Simulation summary

Ta2O5 (C2/c); r2SCAN, of the electrons alone, at long wavelengths; refractive index 2.198; birefringence 0.142; vs experiment: Ta2O5 (phase not stated): refractive index 2.27 (at 488 nm)
calcite-type GaBO3; r2SCAN, of the electrons alone; refractive index 1.859; birefringence 0.092
Ac3AlS6 (Cmc21); r2SCAN, of the electrons alone, at long wavelengths; refractive index 2.223; birefringence 0.040
GeI2 (R-3m); r2SCAN, of the electrons alone; refractive index 2.631; birefringence 0.618
ZrGe2O6 (P-31m); r2SCAN, of the electrons alone, at long wavelengths; refractive index 2.068; birefringence 0.004
Rb2Nb2OSe5 (P21); r2SCAN, of the electrons alone, at long wavelengths; refractive index 2.394; birefringence 0.698
ZrPdSn (F-43m); r2SCAN, of the electrons alone; refractive index 4.279; birefringence 0.000
Nowotny–Juza LiZnP; r2SCAN, of the electrons alone, at long wavelengths; refractive index 2.961; birefringence 0.000
Ba3ZnNb2O9 (P-3m1); r2SCAN, of the electrons alone, at long wavelengths; refractive index 2.174; birefringence 0.025
TlI-type AgCl (Cmcm); r2SCAN, of the electrons alone, at long wavelengths; refractive index 2.205; birefringence 0.137; vs experiment: AgCl (Fm-3m): refractive index 2.071 (at 589.3 nm)
Hg2Nb2O7 (P41212); r2SCAN, of the electrons alone, at long wavelengths; refractive index 2.598; birefringence 0.014
WO3 (P63cm); r2SCAN, of the electrons alone, at long wavelengths; refractive index 2.178; birefringence 0.060; vs experiment: WO3 (P21/c): refractive index 2.5 (single crystal, 298 K, mean of principal indices, modified Chaulnes method), size of the birefringence 0.42 (single crystal, 298 K, maximum birefringence, modified Chaulnes method)
RbBe2F5 (C2); r2SCAN, of the electrons alone, at long wavelengths; refractive index 1.335; birefringence 0.007; vs experiment: RbBe2F5 (phase not stated): refractive index 1.332 (mean index)
CoTaO4 (P2/c); r2SCAN, of the electrons alone, at long wavelengths; refractive index 2.693; birefringence 0.132
LiTlO2 (I41/amd); r2SCAN, of the electrons alone; refractive index 2.439; birefringence 0.156
BiAsO4 (I41/amd); r2SCAN, of the electrons alone, at long wavelengths; refractive index 2.099; birefringence 0.125; vs experiment: BiAsO4 (β, I41/a): refractive index 2.2 (at 589 nm, only one index listed)
Na4OI2 (I4/mmm); r2SCAN, of the electrons alone, at long wavelengths; refractive index 1.792; birefringence 0.001
TbBiNb2O8 (C2); r2SCAN, of the electrons alone, at long wavelengths; refractive index 2.298; birefringence 0.168
Tm3ScTe6 (C2/m); r2SCAN, of the electrons alone, at long wavelengths; refractive index 2.964; birefringence 0.200
pyrite-type OsS2 (Pa-3); r2SCAN, of the electrons alone; refractive index 3.826; birefringence 0.000
brannerite-type ZnV2O6 (C2/m); r2SCAN, of the electrons alone; refractive index 2.304; birefringence 0.269
Li4NCl (R-3m); r2SCAN, of the electrons alone, at long wavelengths; refractive index 1.918; birefringence 0.010
PdV2O6 (P2/m); r2SCAN, of the electrons alone, at long wavelengths; refractive index 2.214; birefringence 0.693
Ca2PdTiO6 (P21/m); r2SCAN, of the electrons alone, at long wavelengths; refractive index 2.950; birefringence 0.265
Sr3Ga2N4 (Pnna); r2SCAN, of the electrons alone, at long wavelengths; refractive index 2.353; birefringence 0.123
AgVO3 (R3c); r2SCAN, of the electrons alone, at long wavelengths; refractive index 2.634; birefringence 0.530
BaCu2GeS4 (I-42m); r2SCAN, of the electrons alone, at long wavelengths; refractive index 2.634; birefringence 0.245
K2ZnGeS4 (I-4); r2SCAN, of the electrons alone, at long wavelengths; refractive index 2.078; birefringence 0.081
CaBr2O4 (Fddd); r2SCAN, of the electrons alone, at long wavelengths; refractive index 1.973; birefringence 0.398
RbKWO4 (Cmcm); r2SCAN, of the electrons alone, at long wavelengths; refractive index 1.565; birefringence 0.009
NaYTiO4 (Pnma); r2SCAN, of the electrons alone, at long wavelengths; refractive index 2.107; birefringence 0.179
perovskite NdScO3; r2SCAN, of the electrons alone, at long wavelengths; refractive index 2.128; birefringence 0.055; vs experiment: NdScO3 (Pnma): refractive index 2.15 (film, ellipsometry at 400 nm)